- NiAlSb [F-43m, No. 216]: r²SCAN a-axis lattice constant 5.915 Å, mass per unit volume 6.659 g cm⁻³, ⟨d<sub>NN</sub>⟩ 2.561 Å
- Y<sub>2</sub>AlSi<sub>2</sub> [Immm, No. 71], under biaxial strain of +0.5% in the (001) plane: r²SCAN a-axis lattice constant 4.097 Å, lattice parameter b 5.739 Å, c-axis length 8.725 Å, mass per unit volume 4.224 g cm⁻³, ⟨d<sub>NN</sub>⟩ 2.694 Å, shortest Si–neighbor distance in the first coordination shell 2.411 Å; vs measured: Y2AlSi2 (Immm): a = 4.05, b = 5.748, c = 8.663 Å (single crystal, single-crystal X-ray diffraction, on the paper's own axes)
- NaLiZnGeSe<sub>4</sub> [Pc, No. 7]: r²SCAN a-axis lattice constant 6.715 Å, lattice parameter b 7.053 Å, c-axis length 10.92 Å, mass per unit volume 3.929 g cm⁻³, ⟨d<sub>NN</sub>⟩ 2.449 Å, β angle of the conventional unit cell 127.7 degrees
- Sc<sub>4</sub>HfTiIn<sub>6</sub> [I4/mmm, No. 139], under biaxial strain of +2.25% in the (001) plane: r²SCAN a-axis lattice constant 4.531 Å, mass per unit volume 6.862 g cm⁻³, ⟨d<sub>NN</sub>⟩ 3.111 Å, shortest Hf–neighbor distance in the first coordination shell 3.077 Å, longest Hf bond length in the first coordination shell 3.204 Å
- CsLaIn2I6 [R3], -0.8% biaxial strain in the (0001) plane: r²SCAN a-axis lattice constant 8.701 Å, c-axis length 23.52 Å, mass per unit volume 4.079 g cm⁻³, ⟨d<sub>NN</sub>⟩ 3.297 Å, shortest I–neighbor distance in the first coordination shell 3.168 Å, longest I bond length in the first coordination shell 3.817 Å
- NaIn3P2Te2 [P-4m2], -3% biaxial strain in the (001) plane: HSE06 a-axis lattice constant 4.181 Å, c-axis length 13.88 Å, mass per unit volume 4.685 g cm⁻³, ⟨d<sub>NN</sub>⟩ 2.666 Å, shortest Te–neighbor distance in the first coordination shell 2.754 Å, longest Te bond length in the first coordination shell 3.037 Å
- Ca<sub>2</sub>Rh<sub>3</sub>As [R-3m, No. 166], under biaxial strain of +1% in the (0001) plane: r²SCAN a-axis lattice constant 5.579 Å, c-axis length 11.83 Å, mass per unit volume 7.247 g cm⁻³, ⟨d<sub>NN</sub>⟩ 2.668 Å, shortest Rh–neighbor distance in the first coordination shell 2.546 Å, longest Rh bond length in the first coordination shell 3.174 Å
- RbAsCl<sub>3</sub>F [P1, No. 1], under biaxial strain of -1.5% in the (001) plane: PBEsol (remark: doubtful) a-axis lattice constant 5.034 Å, lattice parameter b 5.166 Å, c-axis length 7.989 Å, shortest F–neighbor distance in the first coordination shell 1.763 Å, longest F bond length in the first coordination shell 1.763 Å, perpendicular strain ε<sub>⊥</sub> along the (001) normal 1.578 %
- Pb5Se4Te [C2/m], -0.75% uniaxial strain along [001]: HSE06 a-axis lattice constant 14.63 Å, lattice parameter b 4.422 Å, c-axis length 10.73 Å, mass per unit volume 8.109 g cm⁻³, ⟨d<sub>NN</sub>⟩ 3.082 Å, shortest Te–neighbor distance in the first coordination shell 3.196 Å
- strontium indate [Pnma, No. 62]: r²SCAN a-axis lattice constant 9.847 Å, lattice parameter b 3.275 Å, c-axis length 11.54 Å, mass per unit volume 6.806 g cm⁻³, ⟨d<sub>NN</sub>⟩ 2.225 Å, shortest Sr–neighbor distance in the first coordination shell 2.543 Å; vs measured: a = 9.809, b = 3.265, c = 11.449 Å (diffraction, on the paper's own axes)
- In<sub>4</sub>TeSe<sub>2</sub>S [Cm, No. 8]: r2SCAN+D3(BJ) a-axis lattice constant 17.28 Å, lattice parameter b 4.062 Å, c-axis length 7.020 Å, mass per unit volume 5.293 g cm⁻³, ⟨d<sub>NN</sub>⟩ 2.628 Å, β angle of the conventional unit cell 98.42 degrees
- HfTa2N [P4/nmm], at 2 GPa: r²SCAN a-axis lattice constant 3.280 Å, c-axis length 11.13 Å, mass per unit volume 15.37 g cm⁻³, ⟨d<sub>NN</sub>⟩ 2.305 Å, shortest N–neighbor distance in the first coordination shell 2.127 Å, longest N bond length in the first coordination shell 2.320 Å
- lithium niobite (LiNbO<sub>2</sub>), under biaxial strain of +0.8% in the (11-20) plane: r²SCAN a-axis lattice constant 2.918 Å, c-axis length 10.50 Å, mass per unit volume 5.686 g cm⁻³, ⟨d<sub>NN</sub>⟩ 2.122 Å, shortest Nb–neighbor distance in the first coordination shell 2.137 Å, longest Nb bond length in the first coordination shell 2.147 Å; vs measured: unstrained LiNbO2 (P63/mmc): a = 2.9, c = 10.46 Å (experimental value quoted from earlier work)
- CsRb<sub>2</sub>TeF [P4/mmm, No. 123]: PBEsol a-axis lattice constant 5.543 Å, c-axis length 5.662 Å, mass per unit volume 4.300 g cm⁻³, ⟨d<sub>NN</sub>⟩ 3.013 Å
- BaSrMg2Si2 [P4mm]: r²SCAN a-axis lattice constant 4.596 Å, c-axis length 7.723 Å, mass per unit volume 3.356 g cm⁻³, ⟨d<sub>NN</sub>⟩ 3.002 Å, average nearest-neighbor distance around Si (CN = 4) 2.807 Å
- KCu4S3 [P4/mmm]: PBEsol a-axis lattice constant 3.815 Å, c-axis length 9.193 Å, mass per unit volume 4.833 g cm⁻³, ⟨d<sub>NN</sub>⟩ 2.423 Å; vs measured: a = 3.899, c = 9.262 Å (KCu4S3 type), density 4.565 g/cm³ (tetragonal, X-ray density)